First-principles data

- AgFrF5 (C2/m): MGGAC average DOS within approximately ±0.2 eV of the Fermi level 0.077 states/eV per atom
- Y2Rh2Sb (Immm): HISS+SOC computed VBM–CBM gap 0.00 eV
- Ruddlesden-Popper ZrBa2O4 (I4/mmm), +4.5% shear strain between [110] and [001]: HSE mean NN distance 2.250 Å, longest Ba–neighbour distance in the first coordination sphere 3.017 Å
- MgY4Zn2Al (R-3m): GGA-PBEsol mean atomic volume 23.2 Å^3/atom
- PtTa (P4/mmm): SevenNet-l3i5 (machine-learned potential) elastic constant C44 92.38 GPa, Poisson's ratio (Hill) 0.408, longitudinal acoustic velocity (polycrystalline average) 3.929 km s⁻¹, transverse sound velocity v_t of the polycrystalline aggregate 1.545 km s⁻¹, elastic-constant Debye temperature T_D 204.4 K
- InPd2Au (I4/mmm): AM05 average DOS within approximately ±0.2 eV of the Fermi level 0.265 states/eV per atom
- SnSc2S (R-3m): MS-B86bl (remark: doubtful: it includes the strain energy of another functional's geometry) formation energy per atom -1.22 eV/atom
- Pt5AlGa (P4/mmm): PET-OMat-S (machine-learned potential) elastic constant C44 86.26 GPa, Poisson's ratio (Hill) 0.345, longitudinal acoustic velocity (polycrystalline average) 4.073 km s⁻¹, transverse sound velocity v_t of the polycrystalline aggregate 1.980 km s⁻¹, elastic-constant Debye temperature T_D 262.8 K
- AuSbSe2 (R-3m): DFT-LDA reciprocal of the direction-averaged inverse hole effective mass 0.516 m_0
- alpha-Ti (P63/mmc), -1.2% biaxial strain in the (10-10) plane: GFN1-xTB (tight binding) (remark: without LO-TO splitting) maximum zone-center phonon frequency (no LO-TO splitting) 309 cm⁻¹
- ZnRh2Ru (Cmmm): HSE computed VBM–CBM gap 0.00 eV
- PbZrZnO5 (P-1): r²SCAN density 7.150 g/cm3, mean NN distance 2.023 Å, a-axis lattice constant 5.453 Å, b 6.017 Å, unit-cell edge length c 7.390 Å, Zn-site bond length averaged over the 6 nearest neighbours 2.229 Å
- GaTi6Si (Pm-3): GGA-PBEsol mean atomic volume 15.4 Å^3/atom
- InGa3N4 (R3m), +0.75% shear strain between [1-100] and [11-20]: GW (G₀W₀@r2SCAN) computed minimum vertical band gap 1.630 eV [experiment: InGa3N4 (alloy, P63mc): band gap 2.55 eV (film, 105 nm, 295 K, optical transmission)]
- MgF2 (magnesium fluoride) (Pbcn): r2SCANh computed minimum vertical band gap 9.393 eV [experiment: MgF2 (P42/mnm): band gap 12.0 eV]
- Ni3O8 (R-3): r²SCAN (remark: not the ground state) a-axis lattice constant 6.613 Å, unit-cell edge length c 7.950 Å, density 5.031 g/cm3, mean NN distance 1.565 Å